First-principles data

crystal; symmetry; theory; rigidity modulus [GPa]; modulus of elasticity in tension [GPa]; observed
Hf7N; P63/mmc; PBEsol; 63; 162; -
PbCe2ThGe4O16; C2; r2SCAN; 59; 159; -
KTeOF5; P1; r2SCAN+rVV10; 13; 33; -
Ti2PSe2; R-3m; r2SCAN; 26; 64; -
CuRu2O6; Immm; r2SCAN+U; 104; 265; -
Mg4N2S; Pnma; r2SCAN+rVV10; 75; 184; -
VCu; P4/nmm; r2SCAN; 70; 185; -
ordered Cd0.75Zn0.25Se; P-43m; r2SCAN+rVV10; 17; 47; -
GeAsS3F; C2/m; r2SCAN+rVV10; 12; 29; -
Tl4WO5; I4; r2SCAN+U; 20; 52; -
IrSbTe; Pmn21; r2SCAN+rVV10; 78; 196; -
dicopper oxide (Cu2O); C2/m; r2SCAN+U+rVV10; 11; 31; "Cu2O (Pn-3m): Young's modulus 30.1 GPa; Cu2O (cuprite, Pn-3m): shear modulus 10.35 GPa"
calcite-type scandium orthoborate; -; PBEsol; 81; 210; -
Nb16N17; Pmm2; r2SCAN; 214; 529; -
W2Te3Se; Pm; r2SCAN+rVV10; 24; 59; -
Mo5InB5; Cmmm; r2SCAN; 146; 365; -
Pb3Hf2O10; Pca21; r2SCAN; 61; 162; -
dicalcium diarsenate (Ca2As2O7); C2; r2SCAN; 38; 99; -
TiTa3Si2; F222; r2SCAN; 128; 319; -
Ba2Sc2(B2O5)(BO3)2; P2_1/c; r2SCAN; 43; 113; -
Li6PuZr2N6; P-31m; r2SCAN; 92; 224; -
LuMg2; Fd-3m; r2SCAN; 28; 70; -
Al9O14; C2/m; r2SCAN; 103; 262; -
BeSi30N40; Pm; r2SCAN; 134; 340; -
KSr2Ca2N2ClF2; R3m; r2SCAN; 33; 84; -
CsSc17Hf5Se24S12; P1; r2SCAN+rVV10; 33; 80; -
GaTaN2; R3m; r2SCAN; 118; 306; -
LiSr3AlSb2Se2; P2_1/c; r2SCAN+rVV10; 29; 72; -
KIn3Ga2O8; R-3m; r2SCAN; 69; 179; -
KCa4Hg2TlC16; C2/m; r2SCAN+rVV10; 58; 143; -
La3AgSnS7; P6_3; r2SCAN+rVV10; 32; 82; -
zinc-blende palladium monohydride; -; r2SCAN; 26; 75; -